DFT results

Within LDA, InTlHg4Sr2 [R-3m, no. 166] (-3.6% [0001] uniaxial strain) is found to have an electronic DOS in a window of about ±0.2 eV centered on the Fermi energy of 0.455 states/eV per atom.

Within SevenNet-l3i5 (machine-learned potential), AlNiRu2 [Fm-3m, no. 225] (at 6 gigapascals) is found to have a wavenumber of the lowest-lying optical phonon at the Brillouin zone centre (negative if imaginary) of 181.7 cm⁻¹.

Within HSE06, MoSnLi2O6 [R-3, no. 148] ((0001) plane strained biaxially by -4.5%, remaining dimensions unchanged) is found to have a calculated direct gap E_g,dir of 4.229 eV.

InGaAlP3 [Imm2] (-2% biaxial strain in the (001) plane) was studied in PBE (remark: without LO-TO splitting), where its maximum zone-center phonon frequency (no LO-TO splitting) equals 431 cm⁻¹.

MoAsBr [R3m, no. 160] (at 0.5 gigapascals) was studied in PBE, where its calculated band gap equals 0.40 eV.

Within CHGNet 0.3.0 (machine-learned potential), Al2SrSi2 [P-3m1, no. 164] (+2% [0001] uniaxial strain) (remark: without LO-TO splitting) is found to have a maximum zone-center phonon frequency (no LO-TO splitting) of 229 cm⁻¹.

SnZr2SiO8 [I-4m2, no. 119] was studied in HSE06@PBE, where its calculated direct gap E_g,dir equals 5.185 eV.

trirutile magnesium tantalate was studied in PBEsol, where its electron effective mass m* equals 1.65 mₑ.

Cd2SeTe [P-4m2] was studied in r2SCAN+rVV10+SOC, where its calculated band gap equals 0.70 eV.

Within PET-MAD-S 1.6 (machine-learned potential), Be5HgTe6 [Cm, no. 8] is found to have a bulk modulus B of 53 GPa.

Within rSCAN, PbHfGe2 [P-4m2, no. 115] is found to have a calculated band gap of 0.00 eV.

cubic PZO [Pm-3m, no. 221] was studied in AM05, where its electron effective mass m* equals 0.27 mₑ.

PbMgSe2 [P-6m2] was studied in PBE+D3(BJ), where its volume per atom equals 32.7 Å³/atom.

Co3Th [R-3m, no. 166] (under biaxial strain of +0.5% in the (0001) plane) was studied in optB88-vdW, where its electronic DOS in a window of about ±0.4 eV centered on the Fermi energy equals 1.471 states/eV per atom, its spin polarization near E_F equals -9.03 % and its largest atomic spin magnetic moment equals 0.365 Bohr magnetons.

Within PBEsol, GeSi2O6 [C222] (+1% biaxial strain in the (010) plane) is found to have a longest center-to-vertex distance in the Si coordination polyhedron of 1.623 Å and an out-of-plane strain normal to (010) of -1.238 %.

Within PBE, MoW3O12 [P4, no. 75] (-3% [001] uniaxial strain, lateral dimensions fixed) (remark: doubtful) is found to have an orientationally averaged effective hole mass (harmonic average) of 3.958 mₑ.

Within WC, Hf2N (dihafnium nitride) [P42/mnm, no. 136] (+3% [001] uniaxial strain, lateral dimensions fixed) is found to have an electronic DOS in a window of about ±0.2 eV centered on the Fermi energy of 0.451 states/eV per atom.

Within PBEsol, Zn2HgCdS4 [P3m1, no. 156] is found to have a lattice parameter a of 3.944 Å, a unit-cell edge length c of 13.11 Å, a mass density of 5.380 g/cm^3, an average nearest-neighbor distance of 2.377 Å, a smallest first-neighbour distance of mercury of 2.508 Å and a longest center-to-vertex distance in the Hg coordination polyhedron of 2.514 Å.

Within vdW-DF-cx, NbHf3N4 [R-3m, no. 166] is found to have an electronic DOS in a window of about ±0.2 eV centered on the Fermi energy of 0.335 states/eV per atom.

Within HSE06, SnAs2S4 [Pnma] is found to have a calculated band gap of 1.26 eV.

Mg6GaSb [P-6m2] was studied in PET-OMAD-S (machine-learned potential), where its C44 equals 10.07 GPa.

Within PBE, TaAl2SbO8 [P2, no. 3] is found to have a calculated direct gap E_g,dir of 2.512 eV.

Within r2SCAN, AgCu3Ni2Sn2 [Amm2] (+3% biaxial strain in the (010) plane, other dimensions held) is found to have an electronic DOS in a window of about ±0.2 eV centered on the Fermi energy of 0.466 states/eV per atom.

Within rev-vdW-DF2, NiN6H12O4 [C2/m, no. 12] (+1.2% [010] uniaxial strain) is found to have a magnetic moment per atom of 0.09 Bohr magnetons per atom.

ZnMnNa2Sb2 [P-4m2, no. 115] (under biaxial strain of +2% in the (001) plane) was studied in PBE, where its calculated band gap equals 0.43 eV.

WMo3S8 [Imm2, no. 44] was studied in LDA, where its orientationally averaged effective hole mass (harmonic average) equals 0.657 mₑ, its VRH shear modulus G equals 51.60 GPa, its Hill-averaged Young's modulus equals 124.0 GPa and its Poisson's ratio ν_H in the Hill approximation equals 0.201.

Hg6SSe5 [P3m1] was studied in PET-OMat-S (machine-learned potential), where its wavenumber of the lowest-lying optical phonon at the Brillouin zone centre (negative if imaginary) equals 17.12 cm⁻¹.

TaN [P-62m] (+1.5% biaxial strain in the (0001) plane) was studied in PBEsol, where its volume per atom equals 11.5 Å³/atom. In the lab, unstrained TaN (P-62m) shows a volume of 11.34 Å³/atom (diffraction).

Within GW (G₀W₀@PBEsol), LiC [Immm, no. 71] (under biaxial strain of -1.5% in the (100) plane) is found to have a calculated band gap of 5.38 eV.

Within rSCAN, NiVSi [F-43m, no. 216] is found to have a volume per atom of 13.5 Å³/atom.

Heusler Pd2LiGe [Fm-3m, no. 225] was studied in rSCAN, where its volume per atom equals 13.7 Å³/atom.

MnCr2O4 (manganese chromite) [F-43m, no. 216] (under biaxial strain of +1% in the (001) plane) was studied in PBEsol, where its mass density equals 5.029 g/cm^3, its average nearest-neighbor distance equals 1.986 Å, its smallest first-neighbour distance of oxygen equals 1.981 Å, its longest center-to-vertex distance in the O coordination polyhedron equals 2.010 Å and its out-of-plane strain normal to (001) equals -1.219 %. As measured, unstrained MnCr2O4 (spinel, Fd-3m) has a density of 4.952 g/cm³ (X-ray).